DFT results

KNaRhF6 (P312) by HSE06 => calculated Eg^dir 2.42 eV
SrSnSe2 (P4/mmm) by HSE06 => calculated Eg^dir 0.28 eV, calculated fundamental gap including spin–orbit effects 0.16 eV, calculated spin-orbit-corrected direct band-gap energy 0.16 eV
AFI-type SiO2 by HSE06 => calculated Eg^dir 7.40 eV, calculated fundamental gap including spin–orbit effects 7.40 eV [experimental value: SiO2 (P42/mnm): optical gap = 8.75 eV (single crystal, 290 K, optical absorption threshold); SiO2 (phase not stated): band gap = 8.8 eV (approximate value)]
PbKB5O9 (P21/c, #14) by HSE06 => calculated Eg^dir 6.01 eV, calculated fundamental gap including spin–orbit effects 5.42 eV, calculated spin-orbit-corrected direct band-gap energy 5.42 eV
Rb2KLuBr6 (rubidium potassium lutetium bromide) (Fm-3m, #225) by r2SCAN+rVV10 => calculated Eg^dir 4.65 eV
double perovskite NbGdSr2O6 by HSE06 => calculated Eg^dir 4.75 eV
monoclinic LiYO2 (P21/c) by HSE06 => calculated Eg^dir 5.80 eV, calculated fundamental gap including spin–orbit effects 5.79 eV
MoBrCl3 (P-1) by HSE06 => calculated Eg^dir 1.31 eV